Computed values

We ran PET-OMAD-S (machine-learned potential) on rock-salt PbSe [Fm-3m] (-1% biaxial strain in the (111) plane) and found that its V/N is 28.2 Å³ per atom. Experiment gives unstrained PbSe (Fm-3m) a volume of 28.67 Å³/atom (298 K, diffraction). We ran PBEsol on EuScMn₄P₄ [P2/m] (+2.4% strain along [010], no Poisson relaxation) (remark: doubtful) and found that its D(E) averaged from about 0.2 eV below to about 0.2 eV above E_F is 0.769 states/eV per atom and its spin polarisation of the electronic states near the Fermi level is 23.21 %. We ran r2SCAN on tetragonal PbTiO3 [P4mm] (remark: doubtful: it relaxed to a cell whose proportions differ from the given one's by over 8%) and found that its V/N is 13.0 Å³ per atom. Measurements on it find a volume of 12.63 Å³/atom (diffraction). When RbZn4As3 [P4/mmm] (+0.8% uniaxial strain along [110]) is calculated with HSE06, the theoretical VBM–CBM gap is 0.67 eV. When unstrained RbZn4As3 (P4/mmm) is measured, the band gap is 0.58 eV (polycrystal, Arrhenius fit of intrinsic resistivity above 595 K). When W₂GeSiO₈ [P3m1] is calculated with r2SCAN, the D(E) averaged from about 0.4 eV below to about 0.4 eV above E_F is 0.232 states/eV per atom. We ran GFN1-xTB (tight binding) on h-boron nitride (under +2.25% shear between [11̄00] and [112̄0]) and found that its energy difference ΔE with respect to the unstrained lattice is 4.374 meV atom⁻¹ and its shear stress component is 6.790 GPa. When an atomically thin sheet of antimony(III) telluride is calculated with LDA, the lowest zone-centre optic mode frequency (negative when imaginary) is 49.98 cm⁻¹. When FePt2Ni [P4/mmm] (+1.5% shear strain between [100] and [001]) is calculated with optB86b-vdW, the net magnetic moment μ is 1.16 μ_B/atom. We ran PBE on HfTiN₂ [Pmmn] and found that its V/N is 10.7 Å³ per atom. We ran PBE on InScO₃ [R3c] and found that its C13 is 105.3 GPa, its C33 is 219.7 GPa and its C44 is 66.53 GPa. When Pb2HfSnO6 [Pmm2] (+1.6% uniaxial strain along [100]) is calculated with PET-OMAD-S (machine-learned potential), the V/N is 14.0 Å³ per atom. We ran PBEsol on manganese arsenide [Pnma] and found that its a is 5.410 Å, its b is 3.374 Å, its c-axis lattice parameter is 5.970 Å, its D_calc is 7.915 g/cm3, its average nearest-neighbour interatomic distance is 2.335 Å and its d_min(Mn–any atom) is 2.335 Å. Experiment gives MnAs (P63/mmc) a density of 6.3 g/cm³. We ran CHGNet 0.3.0 (machine-learned potential) on NaLaFeTaO₆ [F4̄3m] and found that its V/N is 12.5 Å³ per atom. When MnZrO₃ [R3̄] (+0.8% [11̄00] uniaxial strain) is calculated with PBEsol, the net magnetic moment μ is 0.00 μ_B/atom. When HfTiCu2Ge2 [I4mm] (+1.2% biaxial strain in the (110) plane) is calculated with PBEsol, the V/N is 15.2 Å³ per atom. We ran LDA on B3 aluminum antimonide (ε_biax = -4.5% in the (001) plane) (remark: without LO-TO splitting) and found that its highest-frequency Γ mode without LO–TO splitting is 339 cm⁻¹. Experimentally, unstrained AlSb (F-43m) has a highest zone-centre phonon of 319 cm⁻¹ (infrared reststrahlen reflectivity).